Computed values

Stillinger-Weber (force field) predicts that tiemannite (mercury selenide) has a longitudinal speed of sound in a polycrystal of 3.050 km/s, a transverse speed of sound in a polycrystal of 1.510 km/s and an elastic Debye temperature of 165.9 K. As measured, it has a Debye temperature of 153 K (sphalerite, 0 K).

rVV10 gives B1 cadmium oxide (remark: doubtful) a longitudinal speed of sound in a polycrystal of 4.945 km/s, a transverse speed of sound in a polycrystal of 2.407 km/s and an elastic Debye temperature of 336.2 K. Experiment gives it a Debye temperature of 415 K (cubic).

PBE gives Sc2B2S5O in #5 a longitudinal speed of sound in a polycrystal of 6.380 km/s, a transverse speed of sound in a polycrystal of 3.275 km/s and an elastic Debye temperature of 419.7 K.

LDA predicts that zinc-blende gallium antimonide has a longitudinal speed of sound in a polycrystal of 4.148 km/s, a transverse speed of sound in a polycrystal of 2.382 km/s and an elastic Debye temperature of 260.1 K. Experimentally, it has a longitudinal speed of sound of 4.26 km/s (298 K), a transverse speed of sound of 2.52 km/s and a Debye temperature of 265 K (bulk value).

MACE-MPA-0 (machine-learned potential) predicts that diamond cubic silicon has a longitudinal speed of sound in a polycrystal of 8.157 km/s, a transverse speed of sound in a polycrystal of 4.639 km/s and an elastic Debye temperature of 561.6 K. Experimentally, it has a longitudinal speed of sound of 9 km/s (anisotropic), a transverse speed of sound of 5.84 km/s (approximate, anisotropic) and a Debye temperature of 640 K (bulk value).

PBEsol gives SbAsTa2O8 in #1 a longitudinal speed of sound in a polycrystal of 4.508 km/s, a transverse speed of sound in a polycrystal of 2.657 km/s and an elastic Debye temperature of 372.7 K.

PET-OMAD-S+D3(BJ) (machine-learned potential) gives zinc-blende ZnS a longitudinal speed of sound in a polycrystal of 5.385 km/s, a transverse speed of sound in a polycrystal of 2.769 km/s and an elastic Debye temperature of 347.9 K. Experiment gives it a longitudinal speed of sound of 5.51 km/s (β), a transverse speed of sound of 2.78 km/s (from the shear modulus and density) and a Debye temperature of 341 K (sphalerite, 0 K).

LDA gives Ag2AlGaSe4 in #82 a longitudinal speed of sound in a polycrystal of 4.127 km/s, a transverse speed of sound in a polycrystal of 1.918 km/s and an elastic Debye temperature of 224.1 K.

PBEsol gives Ca4Te3Se in #221 a longitudinal speed of sound in a polycrystal of 4.264 km/s, a transverse speed of sound in a polycrystal of 2.499 km/s and an elastic Debye temperature of 265.8 K.

AM05 gives rock-salt lead sulfide a longitudinal speed of sound in a polycrystal of 3.606 km/s, a transverse speed of sound in a polycrystal of 2.051 km/s and an elastic Debye temperature of 227.8 K. Experimentally, it has a longitudinal speed of sound of 3.77 km/s (galena, mean value for mineral), a transverse speed of sound of 2.049 km/s (295 K, Voigt-Reuss-Hill average of measured elastic constants) and a Debye temperature of 227 K (cubic, single crystal).

GFN1-xTB (tight binding) predicts that Al4As3P in #215 has a longitudinal speed of sound in a polycrystal of 5.596 km/s, a transverse speed of sound in a polycrystal of 2.948 km/s and an elastic Debye temperature of 352.8 K.

LDA predicts that cesium silver indium chloride double perovskite has a longitudinal speed of sound in a polycrystal of 3.763 km/s, a transverse speed of sound in a polycrystal of 1.905 km/s and an elastic Debye temperature of 211.9 K.

PET-OMat-S (machine-learned potential) gives Al4P2NAs in #6 a longitudinal speed of sound in a polycrystal of 7.129 km/s, a transverse speed of sound in a polycrystal of 3.989 km/s and an elastic Debye temperature of 500.2 K.

PBE gives AlIn5P2As3Sb in #1 a longitudinal speed of sound in a polycrystal of 4.215 km/s, a transverse speed of sound in a polycrystal of 2.337 km/s and an elastic Debye temperature of 254.0 K.

GFN1-xTB (tight binding) predicts that 3C-silicon carbide has a longitudinal speed of sound in a polycrystal of 11.46 km/s, a transverse speed of sound in a polycrystal of 6.819 km/s and an elastic Debye temperature of 1002 K. In the lab, it shows a longitudinal speed of sound of 11.2 km/s (cubic) and a Debye temperature of 1200 K (3C, 300 K). In the lab, SiC (phase not stated) shows a transverse speed of sound of 7.52 km/s (ceramic, 293 K, sintered).

PBEsol gives NaLi5Cl4Br2 in #12 a longitudinal speed of sound in a polycrystal of 4.570 km/s, a transverse speed of sound in a polycrystal of 2.674 km/s and an elastic Debye temperature of 333.7 K.